Calculated properties

CsCl-type YMg
functional: MS2
bulk elastic modulus: 46 GPa
experimental value: bulk modulus = 42 GPa (Voigt average from measured stiffnesses)

Pb₃BiV₃O₁₂ (lead bismuth vanadium oxide) [#9]
functional: r2SCAN+D4
mean atomic volume: 17 Å3/atom

marcasite-type OsSb₂
functional: r2SCAN
unit-cell edge length a: 5.967 Å
lattice parameter b: 6.723 Å
unit-cell parameter c: 3.243 Å
experimental value: a = 5.938, b = 6.696, c = 3.204 Å (298 K, diffraction, on the paper's own axes)

Ba₂B₆O₉(OH)₄ [#4]
functional: MS2
ΔH_f: -2.3 eV/atom

rutile ZnF2 [P42/mnm]
functional: B3LYP
ΔH_f: -2.6 eV/atom
experimental value: formation enthalpy = -764.4 kJ/mol, or -2.641 eV/atom (298 K, fluorine bomb calorimetry)

B11 TiAg
functional: r2SCAN-L
unit-cell edge length a: 2.909 Å
unit-cell parameter c: 8.216 Å
experimental value: a = 2.903 Å

orthorhombic perovskite SrZrO₃ [#62], on the r2SCAN structure
functional: QSGW
computed minimum direct energy gap: 7.19 eV

chalcopyrite CuGaS₂
functional: B3LYP
remark: of the electrons alone, at long wavelengths
refractive index n: 2.54
birefringence: 0.000137
experimental value: refractive index = 2.67 (chalcopyrite), size of the birefringence = 0.0057 (ne < no)

T′-Nd₂CuO₄
functional: r2SCAN+D4, with HSE06's ε∞
static dielectric constant ε_0: 16
experimental value: static permittivity = 19.3 (single crystal, in the basal plane, 300 K, infrared reflectance)

LiSrAlF₆ (lithium strontium aluminum fluoride) [#163]
functional: HSEsol
ΔH_f: -3.8 eV/atom

MnPSe₃ [#148]
functional: r2SCAN+D3
remark: D3 may have made this false
Mn spin moment: 4.38 Bohr magnetons
experimental value: ordered moment = 3.6 μB (for Mn, 1.5 K, neutron powder diffraction)

BaLa₂In₂Se₇ (barium lanthanum indium selenide) [#55]
functional: r2SCANh
mean atomic volume: 28 Å3/atom

half-Heusler HoNiSb, on the r2SCAN structure
functional: r2SCAN with independent particles and HSE06's gap, where absorption reaches 1 per μm
remark: by direct transitions alone, 1.11 eV above the indirect gap; 4f levels left out
computed optical band gap: 1.54 eV
experimental value: band gap = 0.15 eV (thermal activation gap)

ReB₄ (rhenium boride) [#194]
functional: PBEsol, Reuss's bound, as under hydrostatic pressure
bulk elastic modulus: 314 GPa

Nb3Ir [Pm-3n]
functional: BEEF-vdW
unit-cell edge length a: 5.171 Å
experimental value: a = 5.136 Å (Cr3Si type (A15))

1T-PtS₂ [#164]
functional: B3LYP
remark: it relaxed far from the starting structure
computed band gap E_g: 2.9 eV
experimental value: band gap = 0.95 eV (layer-type structure)

α-CuN₃
functional: B3LYP
computed minimum direct energy gap: 4.05 eV
experimental value: band gap = 4.17 eV

alpha-Sm [R-3m]
functional: HSEsol
remark: in its own antiferromagnetic order; 4f moments left out
total magnetic moment per atom: 0.0 μB per atom

ilmenite CoTiO₃
functional: BEEF-vdW
computed band gap E_g: 0.5 eV
experimental value: band gap = 2.28 eV

intermetallic ZrAu₂ [#139]
functional: vdW-DF-cx
unit-cell edge length a: 3.546 Å
unit-cell parameter c: 8.759 Å
experimental value: a = 3.544, c = 8.732 Å (MoSi2 type)

double perovskite Ba₂NiWO₆
functional: r2SCAN0
Ni spin moment: 1.78 Bohr magnetons
experimental value: ordered moment = 2.3 μB (perovskite, for Ni, neutron diffraction)

Co2B [I4/mcm]
functional: LAK
Co spin moment: 1.64 Bohr magnetons
experimental value: ordered moment = 0.81 μB (single crystal, for Co, magnetometry)

NaCrSi2O6 [C2/c]
functional: optB88-vdW
elastic stiffness constant C33: 277 GPa
elastic stiffness constant C44: 67.5 GPa
elastic stiffness constant C66: 96.2 GPa

LiClO₄ [#62]
functional: r2SCAN+D4
computed band gap E_g: 7.1 eV

L21 Ni₂HfAl
functional: vdW-DF3-opt2
Ni spin moment: 0.00 Bohr magnetons

SrGeO₃ [#221]
functional: optB88-vdW
computed band gap E_g: 0.0 eV
experimental value: band gap = 2.7 eV (cubic perovskite)

CaMg2Bi2 [P-3m1]
functional: revPBE
mean atomic volume: 32 Å3/atom
experimental value: volume = 29.76 Å³/atom (diffraction)

CsLiSO4 [Pnma]
functional: r2SCAN
ΔH_f: -2.1 eV/atom

zinc-blende ZnSe [F-43m]
functional: vdW-DF-cx
computed band gap E_g: 1.2 eV
experimental value: band gap = 2.7 eV (bulk)

FeGa3 [P42/mnm]
functional: HSE06+D3
mean atomic volume: 15 Å3/atom
experimental value: volume = 16.12 Å³/atom (diffraction)

BeI₂ (beryllium iodide) [#142]
functional: PBE0
remark: it relaxed far from the starting structure
computed minimum direct energy gap: 5.94 eV

MoSi2-type Hf₂Cu
functional: PBEsol
unit-cell edge length a: 3.138 Å
unit-cell parameter c: 11.011 Å
experimental value: a = 3.164, c = 11.153 Å (C11b)